DFT-r2SCAN gives KPtSi3 (I4mm, tetragonal) a total magnetic moment per atom of 0.00 μB/atom.

r2SCAN+rVV10 gives CsTaSe5 (C2, monoclinic) an E_form of -0.79 eV/atom.

DFT-r2SCAN predicts that HoIn (Pm-3m, cubic) (remark: 4f moments left out) has a total magnetic moment per atom of 0.00 μB/atom.

DFT-r2SCAN predicts that CuFeF4 (I4/mcm, tetragonal) has an E_form of -2.09 eV/atom.

DFT-HSE06 gives KNbCl6 (F-43m, cubic) a calculated energy band gap of 3.15 eV.

DFT-PBE predicts that LaVO4 (P6_222, hexagonal) has a volume of 18.1 Å3/atom. As measured, LaVO4 (P21/c) has a volume of 13.91 Å³/atom (diffraction).

DFT-r2SCAN gives Na2Li3AuS3 (Aem2, orthorhombic) a r2SCAN electronic dielectric constant of 4.18.

DFT-r2SCAN predicts that K3Au(CN)2 (P-3m1, trigonal) has a density of 2.87 g/cm3, an E_hull (compound itself excluded from the hull) of 134 meV atom⁻¹ and an energy of cohesion of 4.18 eV/atom.

DFT-r2SCAN gives RbPoF5 (Ima2) a total magnetic moment per atom of 0.00 μB/atom.

r2SCAN+rVV10 gives Li2AuSb (F-43m) a total magnetic moment per atom of 0.00 μB/atom.

DFT-PBE predicts that LiInI4 (R3) has a total magnetic moment per atom of 0.00 μB/atom.

DFT-PBE predicts that TiTaCo2 (Fm-3m, cubic) has a total magnetic moment per atom of 0.00 μB/atom.

DFT-r2SCAN gives Co2RhPt2 (I4/mmm) a site magnetic moment (max.) of 2.28 Bohr magnetons, a saturation magnetization of 1.03 T, an absolute spin polarisation at the Fermi level of 52 % and an energy of the lowest non-ferromagnetic order relative to the ferromagnetic state of 17 meV per magnetic atom.

diffusion Monte Carlo on cohesion (with LDA's fixed nodes, against r2SCAN) predicts that Sc2Se3 (Fddd, orthorhombic) has a DMC correction to E_coh of -0.11 eV/atom.

r2SCAN+U+rVV10 gives CsMnCl4 (Cmcm, orthorhombic) (remark: the magnetic order is undecided) a total magnetic moment per atom of 0.67 μB/atom.

DFT-r2SCAN predicts that PtSc2TcO6 (Cmmm, orthorhombic) has a density of 6.89 g/cm3, an E_hull (compound itself excluded from the hull) of 289 meV atom⁻¹ and an energy of cohesion of 5.95 eV/atom.

DFT-PBE gives double perovskite LiLa2VO6 a density of 6.26 g/cm3, an E_hull (compound itself excluded from the hull) of 134 meV atom⁻¹ and an energy of cohesion of 6.29 eV/atom.

DFT-HSE06 gives CsLa2CuS4 (C2/m, monoclinic) a calculated Eg^dir of 2.93 eV.

DFT-r2SCAN gives Na6Ru3O10 (P1, triclinic) a density of 4.38 g/cm3 and an energy of cohesion of 4.34 eV/atom.

DFT-PBEsol gives NaO3 (Imm2, orthorhombic) an E_form of -0.63 eV/atom.

r2SCAN+D3 predicts that hexagonal graphite (C) has an E_form of 0.00 eV/atom. When C (diamond, Fd-3m) is measured, the formation enthalpy is 1.9 kJ/mol (298 K).

r2SCAN+U predicts that NaGdTiGeO6 (P-1) has a density of 6.14 g/cm3 and an E_hull (compound itself excluded from the hull) of 29 meV atom⁻¹.

DFT-HSE06 predicts that Ag3BiS2Br2 (R-3m, rhombohedral) has a calculated energy band gap of 1.20 eV.

r2SCAN+rVV10 gives Ag2PaF7 (C2/c, monoclinic) a volume of 13.1 Å3/atom.